At the PBE0@PBE level, CdSiMoO6 (P312) shows a calculated energy band gap of 4.31 eV.
According to PBE, Fe20In3C6 (Fm-3m) has an a of 10.71 Å.
At the PBE+U level, EuFe6Al6 (Immm) shows a total magnetic moment per atom of 0.25 Bohr magnetons per atom.
According to MACE-MPA-0 (machine-learned potential), Ca2N3V (C2/c) (at a pressure of 2 GPa) has an average volume per atom of 13.9 Å³ per atom. In the lab, Ca2N3V (C2/c) at ambient pressure shows a volume of 14.09 Å³/atom (293 K, diffraction).
At the SCAN level, W2TiVO8 (Pmmm) (-1.5% biaxial strain in the (001) plane) (remark: doubtful) shows an electronic DOS in a window of about ±0.4 eV centered on the Fermi energy of 0.556 states/eV per atom.
According to GFN1-xTB (tight binding), HfN8Si5 (F-43m) (remark: without LO-TO splitting) has an ω_max(Γ) of 889 cm⁻¹.
At the PBE level, HfO6Pb2Ti (P4mm) shows a calculated energy band gap of 2.47 eV.
According to PBEsol, MgTe (F-43m) has a calculated lowest direct bandgap of 2.366 eV. Measurements on it find a band gap of 3.6 eV.
According to PBE, HfO8Ti2Zr (I-4) (under biaxial strain of +2.4% in the (001) plane) has an average volume per atom of 11.2 Å³ per atom.
According to PET-OMat-S (machine-learned potential), cubic Laves phase LaAl2 (Fd-3m) has a ΔEf of -0.51 eV/atom. In the lab, it shows a formation enthalpy of -150.7 kJ/mol.
At the LDA level, SSb2Te2 (Cm) shows a calculated lowest direct bandgap of 0.349 eV.
According to PBE, thortveitite (O7Sc2Si2) (under biaxial strain of +1% in the (001) plane) has an average volume per atom of 11.9 Å³ per atom. Measurements on unstrained O7Sc2Si2 (C2/m) find a volume of 11.47 Å³/atom (diffraction).
At the r²SCAN level, B3Ir2 (C2/m) (uniaxial [001] strain of +0.75%) shows an average volume per atom of 10.2 Å³ per atom.
At the PBEsol level, Co2GeS2Se (P21) (under biaxial strain of -1.2% in the (010) plane) shows an a of 5.455 Å, a b of 5.543 Å, a lattice parameter c of 5.464 Å, a density ρ of 6.708 g/cm^3, an avg. NN distance rNN of 2.226 Å and a shortest Se–neighbor distance in the first coordination shell of 2.295 Å.
At the MACE-MPA-0 (machine-learned potential) level, B4Fe3Ni (Imm2) shows a ΔEf of -0.32 eV/atom.
At the PBE level, Fe2SnV (I4/mmm) ((100)-plane biaxial strain: +1.5%, cell clamped out of plane) shows a total magnetic moment per atom of 0.00 Bohr magnetons per atom.
According to r²SCAN, Al2InSb3 (Imm2) has a calculated energy band gap of 1.26 eV.
At the MACE-MPA-0 (machine-learned potential) level, GaLu3O6 (Cm) shows a bulk modulus K of 62 GPa.
According to r²SCAN, B1 SrTe (under biaxial strain of -1.6% in the (001) plane) has a directionally averaged hole effective mass (harmonic mean) of 0.373 m₀, a strain-induced change in total energy of 6.077 meV atom⁻¹ and a direction-averaged in-plane stress σip (positive for tension) of -1.614 GPa.
At the MACE-MPA-0 (machine-learned potential) level, Cd4S3Te (P3m1) shows a lowest optical phonon frequency at Γ (imaginary shown as negative) of 26.94 cm⁻¹.
At the PET-OMat-S (machine-learned potential) level, ZnLa2P2Te (P-6m2) shows a stiffness matrix element C44 of 0.54 GPa.
At the HSE06@PBE level, antifluorite Br6K2Re (under biaxial strain of -1% in the (111) plane) (remark: not the ground state) shows a largest on-site spin moment of 2.207 μB.
According to MACE-MPA-0 (machine-learned potential), Mn2Fe3Pt4Ni3 (Amm2) (+1.5% uniaxial strain along [001]) has an average volume per atom of 13.4 Å³ per atom.
At the PET-OMAD-S (machine-learned potential) level, Ge3Si (P-6m2) (-1% uniaxial strain along [0001]) shows an average volume per atom of 21.8 Å³ per atom.